Calculations on NbSiTa(110) in Fmmm (4.4 Å film) with PBEsol+DMFT yield a theoretical bandgap of 0.00 eV.
In experiments on bulk Nb0.875Ti0.125 (alloy, Im-3m), the band gap is 0 eV (a metal, no gap). With AM05, we obtain for Nb$_7$Ti(100) in I4/mmm (4.6 Å film) a theoretical bandgap of 0.00 eV.
With HSE12s, we obtain for CoMo$_6$Rh in Pm-3 a theoretical bandgap of 0.00 eV.
With DFT (PBEsol), we obtain for C$_6$Nb$_5$Ti(010) in C2/m (4.7 Å film) a theoretical bandgap of 0.00 eV.
With GW (G₀W₀@r2SCAN), we obtain for ordered Ga$_2$S$_2$Te$_{0.75}$Se$_{0.25}$ in Pmm2 a theoretical bandgap of 3.54 eV.
Calculations on As$_3$Be$_2$NSi$_2$ in C2 with hybrid DFT (HSE06) yield a theoretical bandgap of 1.44 eV.
With hybrid DFT (HSE06), we obtain for the (111) surface of Rb2PdI6 in Fm-3m (12.8 Å film) a theoretical bandgap of 0.85 eV.
Calculations on ordered SrMg$_{0.5}$Zn$_{0.5}$Bi$_2$ in I-4m2 with HISS (remark: doubtful: the k-points may have missed a band edge, or a crossing of bands) yield a theoretical bandgap of 0.16 eV.
With hybrid DFT (HSE06), we obtain for UCu2P2 in P-3m1 a theoretical bandgap of 0.00 eV.
Measurements on bulk RuGe0.5Si0.5 (alloy, P213) find a band gap of 0.2 eV (electrical transport). Calculations on ordered RuGe$_{0.5}$Si$_{0.5}$(110) in Fm-3m (8.4 Å film) with HSEsol yield a theoretical bandgap of 0.00 eV.
Calculations on a (110)-oriented slab of AuCuLa$_2$ (about 8 Å thick (on the ordered crystal's own axes), with Pt for the outermost Au) with hybrid DFT (HSE06) yield a theoretical bandgap of 0.00 eV.
Calculations on SbScSe$_2$Te in Cm with rVV10 yield a theoretical bandgap of 0.31 eV.
With HISS+SOC, we obtain for C$_3$HfTaV(100) in I4mm (6.3 Å film) a theoretical bandgap of 0.00 eV.
With r2SCAN+rVV10, we obtain for CoCu$_3$Ni(11-20) in R3m (7.4 Å film) a theoretical bandgap of 0.00 eV.
With hybrid DFT (HSE06), we obtain for Ca$_2$LaO$_6$Sb(001) in P2$_1$/c (12.3 Å film) (remark: doubtful: the cells may differ in a second way, such as a distortion that only some of them made, so their differences needn't come from the stated change) a theoretical bandgap of 3.93 eV.
In experiments on bulk GeZr (Pnma), the band gap is 0 eV (metallic, no gap). Calculations on FeB-type GeZr(110) (3.4 Å film) with HISS+SOC yield a theoretical bandgap of 0.00 eV.
In experiments on bulk B2Ti (P6/mmm), the band gap is 0 eV (a metal, no gap). With hybrid DFT (HSE06), we obtain for hexagonal B$_2$Ti(10-11) (8.1 Å film) a theoretical bandgap of 0.00 eV.
With hybrid DFT (HSE06), we obtain for BiMg$_5$ in R32 a theoretical bandgap of 0.00 eV.
Calculations on MgCuAgZn6 in Cm with HISS yield a theoretical bandgap of 0.00 eV.
Calculations on CuPbTe$_2$ in P4/nmm with DFT (PBEsol) yield a theoretical bandgap of 0.00 eV.
With r2SCAN+SOC, we obtain for N$_2$WZn in P6$_3$/mmc a theoretical bandgap of 0.45 eV.
With hybrid DFT (HSE06), we obtain for Pd$_8$Pt(001) in I4/mmm (7.8 Å film) a theoretical bandgap of 0.00 eV.
Calculations on CuSnZr(11-20) in P6$_3$mc (6.6 Å film) with hybrid DFT (HSE06) yield a theoretical bandgap of 0.00 eV.
Calculations on an atomically thin sheet of ClFeMoO$_4$ in P4/nmm (2 layers) with HSE03 (remark: not the ground state) yield a theoretical bandgap of 2.58 eV.
With hybrid DFT (HSE06), we obtain for the (100) surface of SrAu3Sn2 in C2/m (8.3 Å film) a theoretical bandgap of 0.00 eV.
With HSE12s, we obtain for the (010) surface of CaNb2O6 in C2/m (7.6 Å film) a theoretical bandgap of 5.50 eV.
With DFT-LDA, we obtain for CuS in F-43m a theoretical bandgap of 0.00 eV.
Calculations on Br$_6$Cs$_2$Np(111) in Fm-3m (6.3 Å film) with hybrid DFT (HSE06) yield a theoretical bandgap of 3.32 eV.
Calculations on the (110) surface of Zr2MnRh in P4/mmm (9.0 Å film) with hybrid DFT (HSE06) yield a theoretical bandgap of 0.00 eV.
With vdW-DF-C09, we obtain for CaGe$_2$NiRu(100) in I-4m2 (4.0 Å film) a theoretical bandgap of 0.00 eV.
Calculations on Mg$_2$Sc$_2$Zr in I4/mmm with DFT (r2SCAN) yield a theoretical bandgap of 0.00 eV.
Calculations on ordered Si$_{0.5}$Sn$_{0.5}$(001) in P4$_3$22 (11.9 Å film, hydrogen-capped) with WC yield a theoretical bandgap of 0.98 eV.